First-principles data

Within PBE, D022 Pd3Ta (I4/mmm) (remark: without LO-TO splitting) is found to have a top optical phonon of 210 cm⁻¹.
Sb2SSeTe (R3m) (ε_biax = +0.75% in the (0001) plane) was studied in MACE-MPA-0+D3(BJ) (machine-learned potential), where its energy relative to the unstrained cell equals 0.582 meV/atom and its mean in-plane stress, positive in tension equals 0.462 GPa.
RbTlCrF6 (Imma) was studied in PBE+U, where its largest spin moment on one atom equals 2.890 μB.
Within PBEsol, Al2PAs (P-4m2) (on the lattice of Ga2PAs) (remark: doubtful) is found to have a mean electron mass of 0.32 electron masses.
Within PBE, ordered In1.5Al0.5O3 (Cm) (under an applied pressure of 4 GPa) is found to have a volume of 13 Å³ per atom.
Within r²SCAN+SOC, BiTeCl (P63mc) (under uniaxial strain of -0.75% in the [0001] direction) is found to have a hole mass (harmonic mean over directions) of 0.427 m_e.
Within rev-vdW-DF2, MoTaTi2Se8 (Pmm2) (ε_biax = +2.4% in the (010) plane) is found to have a volume of 22 Å³ per atom.
Al2Li3 (R-3m) was studied in r2SCAN (remark: doubtful), where its lattice constant c equals 14.12 Å and its longest distance from Al to its first shell of neighbours equals 3.207 Å. Experiment gives it a = 4.482, c = 14.18 Å (powder X-ray diffraction).
ordered Sn0.25Si0.25Ge0.5 (P3m1) (under uniaxial strain of -2.4% in the [11-20] direction) was studied in PBE, where its lattice constant a equals 4.176 Å, its lattice constant c equals 13.76 Å, its density equals 4.743 g/cm³, its mean distance to the nearest neighbour equals 2.499 Å, its shortest distance from Ge to its first shell of neighbours equals 2.415 Å and its longest distance from Ge to its first shell of neighbours equals 2.680 Å.
ordered Sb2S0.5SeTe1.5 (Cm) was studied in PET-OMAD-S+D3(BJ) (machine-learned potential), where its volume equals 27 Å³ per atom.
HgS (P63mc) (started as P63mc (form 1)) was studied in r2SCAN (remark: doubtful), where its energy of formation equals -0.2 eV per atom. When HgS (phase not stated) is measured, the formation enthalpy is -58.2 kJ/mol, or -0.302 eV/atom (298 K).
Within PBE+D3, ordered Zn0.875Hg0.125Se0.75Te0.25 (Amm2) (remark: doubtful: the cell isn't fully relaxed) is found to have an energy of formation of -0.6 eV per atom.